Simulation summary

## HfSnO4 (P2/c, #13), temperature: 300
r2SCAN meta-GGA results
lattice thermal conductivity in its best direction at 300 K by the Boltzmann equation in r2SCAN: 18.13 W/(m K)
mean lattice thermal conductivity with one isotope of each element at 300 K by the Boltzmann equation in r2SCAN: 16.19 W/(m K)
share of the heat-carrying phonons' scattering that is by four-phonon collisions at 300 K by the Boltzmann equation in r2SCAN: 2.8 %
free path beyond which half of the heat is carried at 300 K by the Boltzmann equation in r2SCAN: 76.4 nm
lattice thermal conductivity along a at 300 K by the Boltzmann equation in r2SCAN: 17.02 W/(m K)
lattice thermal conductivity along b at 300 K by the Boltzmann equation in r2SCAN: 13.01 W/(m K)

## BaLu2Te4 (Pnma, #62)
r2SCAN meta-GGA results
net moment: 0.00 μB/atom

## BaMn2O4 (P21/m, #11)
r²SCAN+U results
computed band gap: 1.66 eV

## ordered CdSe0.2S0.8 (R3m, #160)
AMSET without the carriers' screening of phonons (r²SCAN's bands fitted to HSE06's, with spin-orbit coupling) results
mobility of electrons at 600 K by AMSET: 95 cm²/(V s)
peak power factor with electrons at 600 K by AMSET: 3.6 μW/(cm K²)
Seebeck coefficient with 10¹⁹ electrons per cm³ at 600 K by AMSET: -170 μV/K
peak figure of merit with electrons at 600 K for an assumed lattice: 0.18
mobility of electrons at 600 K by AMSET along the second-best axis: 97 cm²/(V s)
rate at which polar phonons scatter electrons in the pure crystal at 600 K: 98.8 per ps

## triclinic perovskite BiNiO3
r²SCAN+U results
lowest optical vibration at Γ: 73 cm⁻¹

## BaCu4As2 (R-3m, #166)
r2SCAN meta-GGA results
computed band gap: 0.00 eV

## Ti5Ge3 (P63/mcm, #193)
r2SCAN meta-GGA results
width of the hyperbolic range of photon energy: 0.00 eV
chroma C*: 7
lightness L*: 78
redness a*: 1
yellowness b*: 7
least plasma energy over polarisations: 2.08 eV

## mitrofanovite Pt3Te4 (R-3m, #166)
rev-vdW-DF2 results
computed band gap: 0.00 eV
observed: band gap 0 eV (trigonal layered mitrofanovite, metallic, no gap)

## MgSeO3 (Pnma, #62)
r²SCAN+rVV10 results
net moment: 0.00 μB/atom

## Sc2W3O12 (Pbcn)
r2SCAN meta-GGA results
energy of formation: -2.79 eV/atom
observed: formation enthalpy -4657 kJ/mol

## Nb2Co3Si (P63/mmc, #194)
GGA-PBEsol results
phonon-limited resistivity at 300 K along the best direction: 87.44 μΩ cm
ratio of the highest to the lowest resistivity by direction: 1.36
phonon-limited resistivity at 77 K by Ziman's formula: 17.40 μΩ cm
rise of the phonon-limited resistivity with temperature at 300 K: 0.361 % per K
Drude lifetime of the electrons at 300 K: 5.0 fs
plasma energy in PBEsol: 3.04 eV

## Ca3AuN (Pm-3m, #221)
r2SCAN meta-GGA results
density: 4.96 g/cm³
energy above competing phases: 33 meV/atom
cohesive energy: 3.74 eV/atom
states at Fermi level: 0.52 per eV per atom

## Sr4Nb3O10 (I4/mmm, #139)
r²SCAN+rVV10 results
net moment: 0.00 μB/atom

## Y3Zn4Si4 (Immm)
r2SCAN meta-GGA results
energy of formation: -0.60 eV/atom

## KSb3O4Cl2 (Amm2, #38)
r²SCAN+rVV10 results
computed band gap: 2.41 eV

## In4Sb3P (P-43m)
HSE06 hybrid DFT results
computed band gap: 0.38 eV

## Sc4PdZn3 (Im-3m, #229), spin-orbit: if heavy
r2SCAN meta-GGA results
resistivity at 300 K of a square wire 8 nm wide in r2SCAN, with any correction for spin-orbit coupling: 54.3 μΩ cm

## defect chalcopyrite ZnGa2Te4
PBEsol, with HSE06's band energies results
weighted hole mobility, the mobility times the density-of-states mass to the power 3/2: 57 cm²/(V s)
hole mobility in the basal plane, where the crystal is tetragonal, trigonal or hexagonal: 150 cm²/(V s)

## Pb2YSbO6 (C2/c, #15)
r²SCAN+rVV10 results
bulk modulus: 126 GPa

## CaCdO2(110) (P4/mmm, #123)
r2SCAN meta-GGA results
ionization energy: 4.20 eV

## Ti8C2N3 (C2/m, #12)
r2SCAN meta-GGA results
shear modulus: 111 GPa
Young's modulus: 278 GPa

## breyite (CaSiO3)
r2SCAN meta-GGA results
electronic permittivity by r2SCAN: 2.80

## L12 TiPd3
r2SCAN meta-GGA results
bulk modulus: 199 GPa

## Sr3Ni2O5 (Immm, #71)
Boltzmann equation in the hybrid HSE06 results
share of the lattice thermal conductivity that is tunnelling between modes at 300 K by the Boltzmann equation in HSE06: 4.20 %
ratio of the best direction's lattice thermal conductivity to the worst's at 300 K by the Boltzmann equation in HSE06: 1.69
lattice thermal conductivity in its worst direction at 300 K by the Boltzmann equation in HSE06: 5.85 W/(m K)
mean width of the phonons, as a share of their frequency, in HSE06 at 300 K: 2.2 %
mean lattice thermal conductivity in HSE06 at 300 K: 7.34 W/(m K)